formula; space group; system; theory; remark; result; experiment
Hf1 Pt2 Se5 Te1; P3m1, No. 156; +1.5% biaxial strain in the (0001) plane; MS-B86bl; -; density of states within about 0.2 eV of the Fermi energy 0.129 states/eV per atom; -
TaFeGa5; P4/mmm; -; DFT (r2SCAN); -; density of states within about 0.2 eV of the Fermi energy 0.465 states/eV per atom; -
Cs4Li3AgTi2Te8; C2; +1% biaxial strain in the (001) plane; hybrid DFT (HSE06); -; computed minimum vertical band gap 2.289 eV; -
Ga3AlN4; P3m1; +0.8% uniaxial strain along [0001]; DFT (PBEsol); -; cell volume per atom 11.2 Å³ per atom; -
Fe1 S4 Ti2; F-43m, No. 216; -; DFT (PBEsol); -; "density of states within about 0.4 eV of the Fermi energy 0.877 states/eV per atom; maximum local spin moment 2.431 Bohr magnetons"; -
Mg2Ta2O7; C2/m; -; TPSS; -; median of the optical transition energies 8.709 eV; -
strontium metaborate (SrB2O4); Cccm, No. 66; on the lattice of CaB2O4; DFT (r2SCAN); -; "harmonic mean of the directional hole effective masses 1.369 mₑ; median of the optical transition energies 14.88 eV"; -
CoPd4Zn; P4/mmm; -; HISS; -; "density of states within about 0.2 eV of the Fermi energy 0.244 states/eV per atom; spin polarization P close to the Fermi level -21.81 %; maximum local spin moment 2.543 Bohr magnetons"; -
Ge2 Si7 Sn3; P3m1, No. 156; +1% biaxial strain in the (11-20) plane; MACE-MPA-0 (machine-learned potential); -; "strain energy 1.911 meV per atom; mean in-plane normal stress in the tension-positive convention 1.240 GPa"; -
Bi1 Ti2 W1 Zr4; Amm2, No. 38; -; MACE-MPA-0 (machine-learned potential); -; "arithmetic mean of the Voigt and Reuss shear moduli 26.49 GPa; VRH-averaged elastic modulus E 73.37 GPa; VRH Poisson's ratio 0.385; aggregate compressional wave velocity V_P 4.084 km/s; polycrystalline transverse sound velocity 1.767 km/s; Debye temperature derived from elastic moduli 215.8 K"; -
Co2 Ge2 U1; P4/mmm, No. 123; -; DFT-LDA; -; net magnetic moment μ 0.25 Bohr magnetons per atom; -
Mo3 Ni1 W2; Cm, No. 8; -; DFT (r2SCAN); -; density of states within about 0.2 eV of the Fermi energy 0.778 states/eV per atom; -
Zn2SnGeP4; P1; -; DFT (PBEsol); -; total-energy difference E − E(ordered I-4) 1.273 meV per atom; -
As3 Ga1 In3 P1; P4/mmm, No. 123; +2.4% biaxial strain in the (001) plane; DFT (r2SCAN); -; "a-axis length 4.031 angstrom; lattice parameter c 10.97 angstrom; density ρ 6.240 g cm⁻³; mean nearest-neighbour (NN) spacing 2.699 angstrom; shortest As–neighbor distance in the first coordination shell 2.613 angstrom; maximum distance from As to its first-shell neighbors 2.873 angstrom"; -
C20H16; P-1; at 1.5 GPa; HSE06+D3; -; cell volume per atom 8.3 Å³ per atom; C20H16 (P-1) at ambient pressure: volume 9.36 Å³/atom (143 K, diffraction)
Hf2 Sn1; I4/mmm, No. 139; +3% biaxial strain in the (001) plane; hybrid DFT (HSE06); doubtful: the average over energy may be far from the value at the Fermi level itself, and can even change the other way; density of states within about 0.2 eV of the Fermi energy 0.317 states/eV per atom; -